How well do first-principles methods describe C8H2Br4S2 (C2/c)?

Volume
- calculated, r2SCAN+rVV10: 17.29 Å³/atom
- lab: 18.15 Å³/atom (293 K, diffraction)